Calculated properties

Compound	Symmetry	Case	expt.	Method	Remark	Result
trigonal MgGeZn2O4	P3m1	-	-	MACE-MPA-0 (machine-learned potential)	-	E_f -1.67 eV atom⁻¹
tetragonal Fe4Pt	I4/mmm	-	-	MACE-MPA-0 (machine-learned potential)	-	lowest ω_opt(Γ) (< 0 if imaginary) 108.8 1/cm
macedonite (PbTiO3)	-	-1.5% uniaxial strain along [001]	unstrained PbTiO3 (P4mm): volume = 12.68 Å³/atom (298 K, diffraction)	DFT-PBE	doubtful: it relaxed to a cell whose proportions differ from the given one's by over 8%	V/N 13.9 Å^3/atom
monoclinic Sr4RuIrO8	C2/m	-	-	DFT-r2SCAN	doubtful	largest local spin magnetic moment μ_spin 1.472 μB
monoclinic Cd3STe2	Cm	-	-	DFT-r2SCAN	-	lattice parameter a 19.43 angstrom; lattice parameter b 4.483 angstrom; unit cell dimension c 8.987 angstrom; mass density 5.448 g/cm^3; mean nearest-neighbor separation 2.669 angstrom; conventional unit cell angle β 103.4 degrees
monoclinic CaSn2CdO4	Pm	-	-	DFT (LDA)	-	V/N 17.4 Å^3/atom
rhombohedral Li2SbNbO6	R3	-	-	DFT-PBEsol	-	E_f -2.17 eV atom⁻¹
orthorhombic CrTaO4	Cmcm	-	-	DFT-r2SCAN	-	largest local spin magnetic moment μ_spin 2.862 μB
Ga4TeSe3	P3m1	+0.5% uniaxial strain along [0001]	-	DFT-PBEsol	-	direction-averaged hole mass mh (harmonic mean) 0.137 m0
orthorhombic HfO2	Pca21	-1.2% biaxial strain in the (001) plane	unstrained HfO2 (P21/c): volume = 11.53 Å³/atom (diffraction)	DFT-PBE	-	V/N 11.2 Å^3/atom
Li2TaNbO6	C2	-1.5% biaxial strain in the (001) plane	-	DFT-PBE	-	calculated minimum vertical band gap 3.871 eV
orthorhombic LiLaPbP2	Pmmm	-2.25% biaxial strain in the (001) plane	-	DFT-PBE	-	V/N 21.5 Å^3/atom
rhombohedral SnCdSTe	R3m	on the lattice of SnGeSTe	-	rev-vdW-DF2	doubtful	density of electronic states g(E) within roughly 0.2 eV on either side of the Fermi level 0.110 states/eV per atom
Pt2AgCuAl12	P3m1	at 20 GPa	-	DFT-r2SCAN	-	lattice parameter a 4.163 angstrom; unit cell dimension c 15.00 angstrom; mass density 6.532 g/cm^3; mean nearest-neighbor separation 2.444 angstrom
tetragonal La2FeScO6	P4/mmm	at 5 GPa	-	DFT-PBE	doubtful	largest local spin magnetic moment μ_spin 2.028 μB
orthorhombic SrLaCoO4	Cmcm	-	-	DFT-PBE	-	calculated energy gap 0.00 eV
RbYOTe	Pmm2	-1.5% biaxial strain in the (001) plane	-	DFT-PBE	-	ΔE vs. the undeformed cell 1.758 meV atom⁻¹; mean biaxial stress (tension positive) -0.563 GPa
L11 NiCu	R-3m	at 4 GPa	-	DFT-PBEsol	-	lattice parameter a 2.455 angstrom; unit cell dimension c 12.11 angstrom; mass density 9.633 g/cm^3; mean nearest-neighbor separation 2.455 angstrom; minimum first-shell distance around Cu 2.455 angstrom; maximum first-shell Cu–neighbour separation r_max 2.467 angstrom
trigonal YLuAl2O6	P-3m1	+3.6% uniaxial strain along [0001]	-	DFT-PBEsol	-	direction-averaged hole mass mh (harmonic mean) 1.264 m0; ΔE vs. the undeformed cell 7.798 meV atom⁻¹; uniaxial stress (tension positive) 6.257 GPa
In3GaSe3S	-	sheet, +1.2% biaxial strain in its plane	-	DFT-r2SCAN	-	calculated energy gap 2.09 eV
monoclinic SnSi3O8	C2	-	-	DFT (LDA)	-	lowest ω_opt(Γ) (< 0 if imaginary) 85.87 1/cm
4H-GeC	P63mc	+2% biaxial strain in the (0001) plane, other dimensions held	-	GW (G0W0 from PBE)	-	calculated energy gap 2.65 eV
PtPd3Ni2Si3	Amm2	+2% uniaxial strain along [100]	-	DFT-PBEsol	-	maximum first-shell Ni–neighbour separation r_max 2.360 angstrom; average strain perpendicular to the loading direction -0.803 %
tetragonal KLaSn2O6	I-42m	-2.25% biaxial strain in the (001) plane, other dimensions held	-	DFT-PBEsol	-	electron effective mass m* 0.34 m0
rhombohedral Mg2BiCl	R3m	-	-	DFT (LDA)	-	calculated energy gap 0.00 eV
FeMo2	P-3m1	P-3m1 order with 67% unlike pairs	-	MS2	-	calculated energy gap 0.00 eV
trigonal CdZnO2	P3m1	+2% biaxial strain in the (0001) plane	-	DFT-PBE	-	lowest ω_opt(Γ) (< 0 if imaginary) 71.21 1/cm
tetragonal Sr2Eu2Pd7Sn9	P-4m2	-	-	PBE+U	-	lattice parameter a 4.630 angstrom; unit cell dimension c 22.73 angstrom
rhombohedral AlH3	R-3c	-0.8% biaxial strain in the (0001) plane	unstrained AlH3 (Pnnm): volume = 9.52 Å³/atom (293 K, diffraction)	DFT-PBEsol	-	V/N 7.9 Å^3/atom
SiSe2	P6222	-	SiSe2 (bulk chain structure of edge-sharing tetrahedra, Ibam): highest zone-centre phonon = 515 cm⁻¹ (Raman)	PET-OMAD-S+D3(BJ) (machine-learned potential)	without LO-TO splitting	ω_max(Γ) 495 1/cm
cubic Rb2AuGaCl6	Fm-3m	-	-	DFT-PBEsol	-	mass density 4.229 g/cm^3; mean nearest-neighbor separation 2.660 angstrom; lattice parameter a 10.07 angstrom; mean first-shell distance at the Cl site 2.407 angstrom
orthorhombic Ba3AlAs3	Cmce	-	-	DFT-PBEsol	-	maximum first-shell Al–neighbour separation r_max 2.512 angstrom